DFT results

| compound | space group | system | theory | remark | magnetic moment [μB per atom] | expt. |
|---|---|---|---|---|---|---|
| rhombohedral MnS (manganese sulfide) | #166 | - | MS2 | - | 0.00 | - |
| Cr3Se4 | - | two-dimensional crystal | LDA | - | 1.42 | - |
| orthorhombic CaZrMn2Co2 | #44 | - | PBEsol | - | 0.82 | - |
| orthorhombic RuFe2BC | #58 | - | PBE | - | 0.75 | - |
| YCo5 | P6/mmm | +2.25% biaxial strain in the (0001) plane, other dimensions held | PBEsol | - | 1.22 | unstrained YCo5 (CaCu5 type hexagonal, P6/mmm): saturation moment per atom 1.402 μB (single crystal, 4 K, SQUID magnetometry) |
| rhombohedral FePd (iron palladium) | #166 | -2% (10-10) biaxial strain | LDA | - | 1.56 | unstrained Fe0.5Pd0.5 (alloy, Fm-3m): saturation moment per atom 1.604 μB |
| orthorhombic FeSnF4 | #65 | - | revPBE | - | 0.67 | - |
| MnNiAs2 | P-3m1 | -1.2% biaxial strain in the (0001) plane | optB88-vdW | not the ground state | 0.57 | - |
| VPt2Se6 | C2/m | - | PBE+D3(BJ) | - | 0.16 | - |
| rhombohedral Nb2Co3Ag | #166 | - | PBE | doubtful | 0.79 | - |
| cubic Fe3AlH | #221 | uniaxial strain ε = -0.8% along [110] | PBEsol | - | 1.22 | - |
| CoNiCu | I4mm | - | LAK | - | 0.86 | - |
| hexagonal WReSe4 | #187 | - | PBEsol | - | 0.00 | - |
| Lu2Ru3Fe3Si4 | P2/m | on the lattice of La2Ru3Fe3Si4 | PBEsol | - | 0.36 | - |
| orthorhombic LiMnSiO4 | #19 | - | PBE+U | - | 0.57 | - |
| monoclinic Ca2ZrRuO6 | #12 | - | WC | - | 0.20 | - |